First-principles data

At the r2SCAN+SOC level, orthorhombic palladium(IV) fluoride (PdF4) (Fdd2, No. 43) shows a volume per atom of 12.5 A^3/atom. Experiment gives it a volume of 12.57 Å³/atom (diffraction).
At the GGA-PBEsol level, tetragonal Al3Ni8C (P422, No. 89) shows a volume per atom of 11.1 A^3/atom.
According to AM05, rhombohedral LaGaO3 (R-3c) has a volume per atom of 11.9 A^3/atom. Experimentally, it has a volume of 11.91 Å³/atom (diffraction).
At the GGA-PBEsol level, rhombohedral NiCo3Si4 (R3, No. 146) shows a volume per atom of 10.7 A^3/atom.
At the GGA-PBEsol level, TiP4 (C2/m) shows a volume per atom of 16.4 A^3/atom.
At the PBEsol+D3(BJ) level, hexagonal AlKSi (P-6m2, No. 187) shows a volume per atom of 26.6 A^3/atom.
At the SevenNet-0 (machine-learned potential) level, rhombohedral magnesium carbodiimide (MgCN2) (R-3m, No. 166) ((11-20) biaxial strain, ε = -0.5%) shows a volume per atom of 11.1 A^3/atom.
According to r2SCAN+rVV10, CaNiN (P42/mmc) has a volume per atom of 14.5 A^3/atom. When it is measured, the volume is 14.98 Å³/atom (diffraction).
According to PET-OMat-S (machine-learned potential), monoclinic Ni10AuAg (C2/m, No. 12) has a volume per atom of 11.9 A^3/atom.
At the MACE-MPA-0 (machine-learned potential) level, Cd2Zn3Te5 (I-4m2) shows a volume per atom of 32.5 A^3/atom.
According to r²SCAN, tetragonal PdRhMg4 (P4/mmm, No. 123) has a volume per atom of 17.3 A^3/atom.
At the MACE-MPA-0 (machine-learned potential) level, monoclinic SnPbZnMgS4 (P2/m, No. 10) shows a volume per atom of 21.5 A^3/atom.